crystal & space group & method & result & expt. \\
\hline
LiAuF₂ & P4₂/mcm & r2SCAN meta-GGA & calculated density 6.59 g/cm^3; decomposition energy (negative if stable) 159 meV atom⁻¹; cohesive energy 3.55 eV per atom & - \\
Cu₂NiO₄ & C2/c & r²SCAN+U & maximum atomic magnetic moment μ_max 1.68 μ_B; saturation magnetisation μ_0M_s 0.00 T; energy of the lowest non-ferromagnetic order relative to the ferromagnetic state -12 meV per magnetic atom & - \\
LiCaAlAs₂ & P3m1 & r2SCAN meta-GGA & heat of formation -1.00 eV per atom & - \\
Sm2Rh2Cd & P4/mbm & r2SCAN meta-GGA & calculated density 9.44 g/cm^3; decomposition energy (negative if stable) 20 meV atom⁻¹; DOS(EF) 0.62 per eV per atom & - \\
CuZn2GaSe4 & Pmn21 & r2SCAN meta-GGA & calculated density 5.40 g/cm^3; decomposition energy (negative if stable) 10 meV atom⁻¹; cohesive energy 3.18 eV per atom & - \\
Rb₂K₂OF₂ & Cmmm & r2SCAN meta-GGA & heat of formation -2.09 eV per atom & - \\
IrGe & Cmc2₁ & r2SCAN meta-GGA & mean atomic volume 16.1 A^3/atom & IrGe (Pnma): volume = 15.37 Å³/atom (diffraction) \\
BaTcO3 & Pm-3m & HSE06 hybrid DFT & heat of formation -2.26 eV per atom & - \\